Calculated properties

GFN1-xTB (tight binding) gives ordered Sn0.125Si0.375Ge0.5 (P3m1, No. 156) an average volume per atom of 24 A^3/atom.
AM05 predicts that BaAl2PbO6 (P4/mmm) (at 1.5 GPa) has an average volume per atom of 11 A^3/atom.
DFT-PBE gives a nanosheet of tin copper oxide SnCuO2 (uniaxial strain εxx = +1.6%, x ∥ shortest lattice vector) a strain energy of 1.585 meV/atom and a 2D uniaxial stress σ (positive in tension) of 0.791 N/m.
PET-OMat-S+D3(BJ) (machine-learned potential) predicts that InS (P63mc) has an average volume per atom of 26 A^3/atom. In the lab, InS (Pnnm) shows a volume of 23.29 Å³/atom (diffraction).
DFT (LDA) gives Si (Ia-3) a bulk elastic modulus of 90 GPa. In experiments on Si (Ia-3), the bulk modulus is 117 GPa (Si-III (bc8), pressure derivative fixed at 5, compression).
GW (G0W0@PBE) gives ordered Ge0.375Si0.625 (P3m1, No. 156) (biaxially strained by -1.5% in the (0001) plane) a calculated E_gap of 0.8 eV.
HSE03 gives cubic diamond (C) a calculated E_gap of 5.1 eV. Measurements on C (Fd-3m) find a band gap of 5.48 eV (diamond, 0 K).
SevenNet-l3i5 (machine-learned potential) gives AuBi8Sb (C222) (remark: without LO-TO splitting) a highest optical phonon frequency at Γ of 91 cm-1.
SevenNet-l3i5 (machine-learned potential) gives the zinc sulfide ZnS (P3m1, No. 156) an average volume per atom of 20 A^3/atom. Experimentally, ZnS (4-layer polytype, P63mc) has a volume of 19.81 Å³/atom (diffraction).
DFT (r2SCAN) gives TiVSi (R3m) (at 12 GPa) an average volume per atom of 14 A^3/atom.
DFT-PBE gives the zinc nickel oxide ZnNi2O4 (Fd-3m, No. 227) a formation energy from the elements of -1.0 eV/atom.
DFT-PBE predicts that TiMo3C4 (P3m1) (remark: doubtful: it includes the strain energy of another functional's geometry) has a formation energy from the elements of 0.0 eV/atom.
DFT (LDA) gives Sc6GaC2Bi (P4/mmm, No. 123) an average volume per atom of 17 A^3/atom.
MACE-MPA-0 (machine-learned potential) gives the nickel silicide NiSi2 (Fm-3m, No. 225) an average volume per atom of 13 A^3/atom. In experiments on NiSi2 (Fm-3m), the volume is 13.17 Å³/atom (diffraction).
DFT-PBE gives SrMgOS (R3m, No. 160) (under an applied pressure of 4 GPa) a ΔV/V0 of -5.162 %.
PET-OMAD-S (machine-learned potential) gives ordered Ta0.375Nb0.625N (Pm, No. 6) (under an applied pressure of 8 GPa) an average volume per atom of 10 A^3/atom.
PW91 gives Pb2SbNbO6 (Amm2, No. 38) (remark: doubtful: it relaxed to a cell whose proportions differ from the given one's by over 8%) an average volume per atom of 18 A^3/atom.
DFT (LDA) predicts that tetragonal GeS2 (I-42d) (-1% biaxial strain in the (110) plane) has an effective mass of electrons of 0.63 m0.
DFT-PBEsol predicts that SrPCl (I4mm, No. 107) has a crystal density of 2.998 g cm⁻³, an avg. NN distance rNN of 2.502 Å, an a of 4.185 Å, a length of lattice vector c of 9.741 Å and a mean bond length between the Sr site and its 5 nearest neighbours of 3.047 Å.
rev-vdW-DF2 gives ordered W0.5Mo0.5O3 (Pm, No. 6) (under biaxial strain of +2% in the (001) plane, other dimensions fixed) a calculated Eg (direct) of 2.529 eV.
DFT (LDA) predicts that Nb2WMoS8 (Cm) (-1.5% uniaxial strain along [001]) (remark: doubtful) has a density of states within about 0.4 eV of the Fermi energy of 0.445 states/eV per atom.
DFT-PBEsol gives a nanosheet of ordered MoS0.5Se1.5 (uniaxial strain εxx = -3%, x ∥ shortest lattice vector) a calculated E_gap of 1.6 eV.
PET-OMAD-S (machine-learned potential) gives intermetallic PdAu (R-3m, No. 166) (biaxially strained by -0.5% in the (0001) plane) an average volume per atom of 16 A^3/atom.
PBE+D3(BJ) predicts that 1T-HfS2 (uniaxially strained by +2% along [1-100], zero transverse strain) (remark: without LO-TO splitting) has a highest optical phonon frequency at Γ of 325 cm-1. Experimentally, unstrained HfS2 (1T, P-3m1) has a highest zone-centre phonon of 340.2 cm⁻¹ (300 K, Raman scattering).